Calculated properties

PBE run on LuRuB4 in Pbam finished: lattice parameter a = 5.912 Å, length of lattice vector b = 11.43 Å, unit cell dimension c = 3.504 Å, ρ = 8.958 g/cm^3, average distance from each atom to its closest neighbor = 1.966 Å, shortest nearest-neighbor distance = 1.723 Å
PBEsol run on silver subfluoride (Ag2F) in P-3m1 finished: V/N = 14.3 Å³ per atom [observed: volume 14.56 Å³/atom (diffraction)]